DFT results

Within LDA, SrO₄ (P2/m) is found to have an E_f of -1.41 eV per atom.
Al₄BAs₅ (R3m) (on the lattice of Al4BP5) was studied in r²SCAN, where its average nearest-neighbour interatomic distance equals 2.261 angstrom and its average first-shell bond length around the As site equals 2.303 angstrom.
BiSbAlS4Cl (Cm) was studied in rVV10, where its atomic volume equals 22.9 Å³ per atom.
Within r²SCAN, Pt₂Pb₃Se₂Te₃ (R3m) is found to have an atomic volume of 26.6 Å³ per atom.
Sc5GaN6 (Cm) was studied in GGA-PBEsol, where its atomic volume equals 13.7 Å³ per atom.
Within GGA-PBEsol, TiNbV₄ (F4̄3m) is found to have a bulk modulus K of 179 GPa.
TaRh₂ (Cmcm) (-3.6% biaxial strain in the (010) plane, other dimensions held) was studied in SevenNet-l3i5 (machine-learned potential), where its lowest optical-branch frequency at the BZ center (negative for an imaginary mode) equals 77.41 cm^-1.
Sc₂SSe₂ (Immm) was studied in GGA-PBEsol (remark: without LO-TO splitting), where its highest phonon wavenumber at q = 0 (without LO–TO splitting) equals 294 cm^-1.
Within vdW-DF3-opt2, MgGa2Se4 (I-4) is found to have a calculated E_g (direct) of 1.718 eV. In the lab, MgGa2Se4 (I-4) shows a band gap of 2.96 eV (defect chalcopyrite-like, tetragonal, powder, 300 K, UV-Vis-NIR diffuse reflectance).
Within LDA, ScMnRhPt (F-43m) is found to have an atomic volume of 14.8 Å³ per atom.
C3BrN (P21/m) (at 3 GPa) was studied in PET-MAD-S 1.6+D3(BJ) (machine-learned potential), where its lowest optical-branch frequency at the BZ center (negative for an imaginary mode) equals 46.88 cm^-1.
Within GGA-PBEsol, orthorhombic BaSi₂ (Pnma) (-1% uniaxial strain along [010]) (remark: doubtful) is found to have an ε_s of 20.4.